Formula, Symmetry, Theory, Remark, Cell volume per atom [Å^3/atom], experimental value
α-V2O5, -, MACE-MPA-0 (machine-learned potential), doubtful: it relaxed to a cell whose proportions differ from the given one's by over 8%, 14.3, volume 12.65 Å³/atom (diffraction)
VGa2F4, "I4/mmm, tetragonal", DFT-PBEsol, doubtful, 16.9, -